In₃Y₇N₂ in Cmmm was studied in DFT-r2SCAN, where its volume equals 23.2 Å³ per atom.
Ti₈La₈Sb₇PO₄₈ in P312 was studied in HSEsol, where its volume equals 13.0 Å³ per atom.
NiFe₃Mo₆N₂ in P2₁ was studied in DFT-r2SCAN, where its volume equals 12.4 Å³ per atom.
Ta₈Cu₂₃NaSe₃₂ in P-42m was studied in r²SCANh, where its volume equals 23.5 Å³ per atom.
Within r²SCAN+rVV10, alpha-tin in Fd-3m is found to have a volume of 34.9 Å³ per atom. In experiments on it, the volume is 34.19 Å³/atom (diffraction).
Within DFT-r2SCAN, Zr₂GeTe in P6₃/mmc (without spin polarization) is found to have a volume of 22.7 Å³ per atom.
Nb₅Ba₅O₁₇ in Immm was studied in DFT-r2SCAN, where its volume equals 14.5 Å³ per atom.
Within DFT-r2SCAN, Ru₈AgSr₇F₄₈ in P-1 is found to have a volume of 12.8 Å³ per atom.
Within DFT-r2SCAN, SnPdNb₂ in Fm-3m is found to have a volume of 18.1 Å³ per atom.
vacancy-ordered double perovskite rubidium hexachlorozirconate in Fm-3m was studied in r²SCAN+rVV10, where its volume equals 28.3 Å³ per atom. In experiments on Rb2ZrCl6 (Fm-3m), the volume is 29.29 Å³/atom (diffraction).
Within DFT-r2SCAN, HfFe31Pd32 in I4/mmm is found to have a volume of 13.8 Å³ per atom.
Within DFT-PBEsol, NiCo₇Si₁₆ in Fm-3m is found to have a volume of 12.5 Å³ per atom.
Within r²SCAN+rVV10, La3BiO7 in Cmcm is found to have a volume of 15.8 Å³ per atom.
Within DFT-r2SCAN, beryllium phosphide (Be₃P₂) in Ia-3 (without spin polarization) is found to have a volume of 13.2 Å³ per atom.
Within DFT-r2SCAN, WTa₇Li₈O₂₄ in P1 is found to have a volume of 10.2 Å³ per atom.
Within r²SCAN+rVV10, PtCu₂Y₂Sr₂BaO₁₀ in Cm is found to have a volume of 13.6 Å³ per atom.
HfNiBi in Pmma was studied in r²SCAN+rVV10, where its volume equals 21.8 Å³ per atom.
Within DFT-r2SCAN, Pt2HfSi in Pnma is found to have a volume of 16.0 Å³ per atom.
CeHf3O8 in P-1 was studied in DFT-r2SCAN, where its volume equals 12.2 Å³ per atom.
Within DFT-r2SCAN, MgAg4In in C2/m is found to have a volume of 18.2 Å³ per atom.
Within DFT-HSE06, Ba₃NaSbO₆ in R-3c is found to have a volume of 16.5 Å³ per atom.
Within DFT-r2SCAN, Zn₃MnHf₄ in P4/mmm is found to have a volume of 17.1 Å³ per atom.
Zr₄Sr₃BaO₁₂ in Pm was studied in DFT-HSE06, where its volume equals 14.0 Å³ per atom.
Within r²SCAN+rVV10, HgBaGeTe₄ in Ama2 is found to have a volume of 36.5 Å³ per atom.
CaTi5O11 in Pnma was studied in r²SCAN+U, where its volume equals 11.9 Å³ per atom.
VIn₂O₅ in Pnma was studied in DFT-HSE06, where its volume equals 11.6 Å³ per atom. In experiments on VIn2O5 (Pnma), the volume is 11.62 Å³/atom (diffraction).
Nb2Si in Pnma was studied in DFT-r2SCAN, where its volume equals 16.5 Å³ per atom.
Ba24Sr11YbO36 in Pmm2 was studied in DFT-r2SCAN, where its volume equals 19.8 Å³ per atom.
Al₂CrMoB₂ in Amm2 was studied in DFT-r2SCAN, where its volume equals 10.9 Å³ per atom.
Within DFT-r2SCAN, W₈Nb in I4/mmm is found to have a volume of 16.1 Å³ per atom.
TlBS2 in R-3m was studied in r²SCAN+rVV10, where its volume equals 20.5 Å³ per atom. As measured, TlBS2 (R-3m) has a volume of 20.49 Å³/atom (diffraction).
Within r²SCANh, argyrodite-type TaAg₇S₆ in Pc is found to have a volume of 21.5 Å³ per atom. In experiments on it, the volume is 20.77 Å³/atom (diffraction).